r2SCAN+D3(BJ)-ATM predicts that a neutral Au-on-K antisite in K2AuSb (Cmcm) (32-atom cell, from the pure elements) (remark: doubtful: it includes the strain energy of another functional's geometry) has a defect formation energy of 1.1 eV.
r2SCAN gives N substituting for S in Pd3Sn2S2 (I213) (1 in 8) a density of states within about 0.4 eV of the Fermi level of 0.320 states/eV per atom.
HSE06 predicts that CuAuBa$_{2}$ (Amm2) has a calculated band gap of 0.0 eV.
optB88-vdW predicts that a neutral Ga$_{i}$ center in Ga$_{7}$PdY$_{2}$ (P4mm) (30-atom supercell, referenced to the pure elements) (remark: doubtful: it includes the strain energy of another functional's geometry) has a defect formation energy of 2.4 eV.
r2SCAN+rVV10 predicts that CoRh(110) (I4$_{1}$/amd) (6.4 Å slab) has a surface energy of 2.7 J/m².
PET-OMat-S (machine-learned potential) predicts that a neutral Li$_{i}$ center in BeSr$_{2}$P$_{2}$ (Cmc2$_{1}$) (30-atom supercell, referenced to the pure elements) has a defect formation energy of 0.1 eV.
PBEsol predicts that Zn$_{4}$Pt$_{5}$W(110) (P4/mmm) (5.9 Å slab) has a work function of 4.9 eV.
HSE06 predicts that a Sn$_{Al}$ center (next to 8 Al and 4 Ta) in Al$_{5}$Ta$_{4}$ (I4/mmm) (substituted fraction x = 1/15) has a substitution energy of 1.3 eV.
TPSS gives InGa3P4 (Pm-3m) (remark: doubtful: it includes the strain energy of another functional's geometry) an energy of formation of 0.0 eV per atom.
HISS predicts that AlGaSc$_{2}$N$_{4}$ (C2/m) has a calculated smallest direct gap of 3.446 eV and a hole mass (harmonic mean over directions) of 0.648 m_e.
DD-r2SCANH gives a Br$_{S}$ center (site 2 of 2) in selenium monosulfide (P2$_{1}$2$_{1}$2$_{1}$) (substituted fraction x = 1/16) a calculated widest gap near the Fermi level of 1.690 eV, a calculated gap between filled and empty levels of 1.690 eV, a net spin moment of the cell of 1 μB and a largest spin moment on one atom of 0.356 μB.
rev-vdW-DF2 predicts that a neutral Se$_{Co}$ center in a sheet of PtCoSe$_{4}$ (simulation box of 36 atoms) has a work function of 5.5 eV.
PBEsol gives SnSiGe$_{2}$(010) (Pmc2$_{1}$) (H-capped slab of thickness 21.3 Å) a surface energy relative to the bulk and H2 molecules of 0.408 J/m².
HSE06 predicts that Ta$_{2}$Hf$_{2}$C$_{3}$(11$\bar{2}$0) (R3m) (8.0 Å slab) has a density of states within about 0.2 eV of the Fermi level of 0.435 states/eV per atom.
MS-B86bl predicts that the (100) surface of HfWTi2O8 (Cmmm) (9.9 Å film) (remark: doubtful: the cells may differ in a second way, such as a distortion that only some of them made, so their differences needn't come from the stated change) has a density of states within about 0.2 eV of the Fermi level of 0.365 states/eV per atom.
HSEsol predicts that Sb substituting for As in CuCo2As2O8 (P-1) (1 in 8) has a calculated gap between filled and empty levels of 2.466 eV, a net spin moment of the cell of 28 μB and a largest spin moment on one atom of 2.664 μB.
HSEsol predicts that a Sc$_{Ti}$ center in rock salt titanium nitride (Fm$\bar{3}$m) (12.5% Sc substitution) has a density of states within about 0.4 eV of the Fermi level of 0.325 states/eV per atom.
r2SCAN gives ScCoP (Pnma) a lattice constant a of 6.250 Å, a lattice constant b of 3.735 Å, a lattice constant c of 6.937 Å, a density of 5.532 g/cm³, a mean distance to the nearest neighbour of 2.399 Å and a shortest distance between two atoms of 2.272 Å. In experiments on it, a = 6.268, b = 3.75, c = 7.05 Å (X-ray diffraction, on the paper's own axes).
PBEsol predicts that IrMnLiO$_{6}$(11$\bar{2}$0) (P312) (10.0 Å slab) (remark: doubtful) has a density of states within about 0.2 eV of the Fermi level of 0.387 states/eV per atom, a spin polarisation near the Fermi level of 63.81 % and a largest spin moment on one atom of 2.091 μB.
HSE06 predicts that Ca substituting for Nb in rhombohedral KNbO3 (R3m) (1 in 7) has a calculated widest gap near the Fermi level of 2.553 eV, a calculated gap between filled and empty levels of 2.198 eV, a net spin moment of the cell of 3 μB and a largest spin moment on one atom of 0.819 μB.
r2SCANh gives BiSc$_{3}$Se$_{4}$S$_{2}$ (P2$_{1}$/m) (remark: doubtful: it includes the strain energy of another functional's geometry) an energy of mixing from Sc3BiS6 and Sc3BiSe6 in the P21/m structure of 9.267 meV/atom.
PBEsol predicts that PtCo$_{2}$(100) (C2/m) (7.7 Å slab) has a density of states within about 0.2 eV of the Fermi level of 1.167 states/eV per atom, a spin polarisation near the Fermi level of -64.87 % and a largest spin moment on one atom of 2.017 μB.
PBEsol predicts that CaNi2SiAs (I4mm) (remark: without LO-TO splitting) has a top optical phonon of 355 cm⁻¹.
HSE06 gives an ultrathin sheet of CrPS$_{3}$Te (C2/m) (1 ML) (remark: doubtful: it includes the strain energy of another functional's geometry) an energy of formation of -0.5 eV per atom.
r2SCAN+D3(BJ) gives an ultrathin sheet of NiIrSe$_{4}$ (C2/m) (1 ML) an energy of formation of -0.2 eV per atom.
r2SCAN+SOC predicts that uranium disilicide(100) (I4$_{1}$/amd) (5.8 Å slab) has a surface energy of 1.8 J/m².
HSE06 predicts that W substituting for Ta in TaMo2CrN2 (P4mm) (1 in 4) (remark: doubtful: the k-mesh, or the interpolation on it, may be too coarse) has a net spin moment of the cell of 6.951 μB.
LDA gives a neutral Y$_{i}$ center in Mn$_{2}$YGe$_{2}$ (I4/mmm) (25-atom supercell, referenced to the pure elements) (remark: doubtful: it includes the strain energy of another functional's geometry) a defect formation energy of 2.0 eV.
HSE06 predicts that the (11-20) surface of Mg5Zn (P-6m2) (9.4 Å film) (remark: doubtful) has a density of states within about 0.2 eV of the Fermi level of 0.356 states/eV per atom.
rMS-RPBEl predicts that a Pt$_{Si}$ center in CsCl-type ruthenium monosilicide (Pm$\bar{3}$m) (substituted fraction x = 1/16) (remark: doubtful: it includes the strain energy of another functional's geometry) has a substitution energy of 2.5 eV.
PBEsol gives a S$_{Cl}$ center (site 1 of 2) in ReRb$_{2}$FCl$_{5}$ (I4mm) (substituted fraction x = 1/20) (remark: doubtful) a calculated widest gap near the Fermi level of 0.343 eV.
PBEsol predicts that a Zn$_{Pd}$ center (site 4 of 4) in Pd$_{9}$Mn$_{2}$Zr (P4/mmm) (substituted fraction x = 1/18) has a substitution energy of -0.3 eV.